DFT results

Cu3MgCr8Se16 (R3m) by r2SCAN -> Cu 3d orbital occupancy per atom 9.7, Cu 3d-band center vs. E_F (occupied states) -2.14 eV, Cr 3d orbital occupancy per atom 4.7, Cr 3d-band center vs. E_F (occupied states) -2.11 eV, Se 4p orbital occupancy per atom 4.7, Se 4p-band center vs. E_F (occupied states) -2.97 eV
Hf3NiGa2Al3 (P-62m) by r2SCAN -> density of states at the Fermi energy 0.62 per eV per atom
FeOF (Pmc21) by r2SCAN+U shifted to the HSE06 gap -> photon energy at which the direct absorption coefficient reaches 1 μm⁻¹ 3.93 eV, theoretical onset–gap separation (E_onset − E_gap) 0.17 eV, photon energy at which the direct absorption coefficient reaches 10 μm⁻¹ 4.04 eV, direct optical absorption coefficient α at λ = 589 nm 0.00 per μm, ideal solar cell efficiency for a 0.5 μm thick absorber with direct absorption only 0.1 %
Ca2LaAl6 (P6/mmm) by r2SCAN -> unscreened free-electron (Drude) plasma energy 4.22 eV, unscreened plasma energy (minimum over polarisation directions) 3.43 eV, lowest plasmon excitation energy 13.20 eV, plasmonic FOM (−Re ε/Im ε) at 633 nm 0.07, solar-weighted absorptance of an optically thick sample 41 %, visible light transmission (VLT) through a 10 nm film 23 %
Y3Pd4Al2 (C2/m) by r2SCAN -> average net Bader charge per Y atom 1.69 e, average net Bader charge per Pd atom -1.86 e, average net Bader charge per Al atom 1.17 e
CaLaAgSi3 (Fmmm) by r2SCAN -> ρλ along the worst axis 43.7 ×10⁻¹⁶ Ω m²
As (Cmce) by r2SCAN+rVV10 -> mean atomic volume 23.5 Å³ per atom [experimental value: volume 22.43 Å³/atom (diffraction)]
BaMnAsO6 (P312) by r2SCAN+U -> saturation magnetic polarisation J_s 0.19 T, spin polarisation P(E_F) 100 %
CaRh2In2 (P4/mbm) by r2SCAN -> abs. cross section per particle volume (small sphere in water, 400–700 nm) 18 μm²/μm³, abs. cross section per particle volume (small sphere in water, 700–1350 nm) 6.1 μm²/μm³
Ba3SrMg8 (P3m1) by r2SCAN -> average Bader volume of Ba 34.1 Å^3, average Bader volume of Sr 25.5 Å^3, average Bader volume of Mg 34.0 Å^3
SiO2 (I-42d) by r2SCAN shifted to the HSE06 gap -> photon energy at which the direct absorption coefficient reaches 1 μm⁻¹ 9.23 eV, theoretical onset–gap separation (E_onset − E_gap) 1.51 eV, photon energy at which the direct absorption coefficient reaches 10 μm⁻¹ 9.57 eV, direct optical absorption coefficient α at λ = 589 nm 0.00 per μm, ideal solar cell efficiency for a 0.5 μm thick absorber with direct absorption only 0.0 %
calcite-type GaBO3 (R-3c) by r2SCAN -> average net Bader charge per Ga atom 2.07 e, average net Bader charge per B atom 2.43 e, average net Bader charge per O atom -1.50 e
Ca3Cu4Zn2 (C2/m) by r2SCAN -> ΔH_f -0.14 eV per atom
Rb2AmTe3O12 (R-3m) by r2SCAN -> average Bader volume of Rb 29.9 Å^3, average Bader volume of Am 15.7 Å^3, average Bader volume of Te 8.5 Å^3, average Bader volume of O 15.6 Å^3
Sr2MgS3 (Pnma) by r2SCAN -> elastic constant C11 71.3 GPa, elastic constant C12 42.1 GPa, elastic constant C13 32.7 GPa, elastic constant C22 97.6 GPa, elastic constant C23 29.5 GPa, elastic constant C33 77.0 GPa
TiAu3Zn5 (P63/mcm) by r2SCAN -> theoretical band gap 0.00 eV